Computed values

- W6Co16Si7 [Fm-3m, #225]: DFT-r2SCAN volume 11.5 Å^3/atom
- K2MnCl6 (potassium hexachloromanganate(IV)) [Fm-3m, #225]: r2SCAN+U+rVV10 volume 24.4 Å^3/atom [expt.: volume = 24.92 Å³/atom (diffraction)]
- NiSn(BO3)2 [R-3, #148]: r2SCAN+U volume 9.5 Å^3/atom
- K2PdTe2 [Immm, #71]: DFT-PBE volume 33.7 Å^3/atom
- ThRuP [P6_3/mmc, #194]: r2SCAN+rVV10 volume 19.5 Å^3/atom
- PdGa2S4 [I4/m, #87]: r2SCAN+rVV10 volume 20.4 Å^3/atom
- Ca3AsBr3 [Pm-3m, #221]: DFT-PBE volume 30.2 Å^3/atom
- BaIn4Sb4 [P-3m1, #164]: DFT-PBE volume 36.8 Å^3/atom
- Tl2SeO3 [Cm]: r2SCAN+rVV10 volume 19.6 Å^3/atom
- GdNiRhSi2 [I-4m2, #119]: r2SCAN+rVV10 volume 15.7 Å^3/atom
- KBaMnIO6 [F-43m, #216]: r2SCAN+U volume 13.4 Å^3/atom
- SrGa2Se4 (strontium selenogallate) [Ama2, #40]: r2SCAN+D3 volume 26.6 Å^3/atom
- SrCl2 (strontium chloride) [P6_3mc, #186]: r2SCAN+rVV10 volume 28.4 Å^3/atom [expt.: SrCl2 (Fm-3m): volume = 28.30 Å³/atom (diffraction)]
- Li3TaS4 [P-43m, #215]: DFT-HSE06 volume 28.2 Å^3/atom
- Rh3TeBr7 [P3m1, #156]: r2SCAN+rVV10 volume 25.8 Å^3/atom
- LiMn15O32 [Fmmm, #69]: r2SCAN+U volume 9.3 Å^3/atom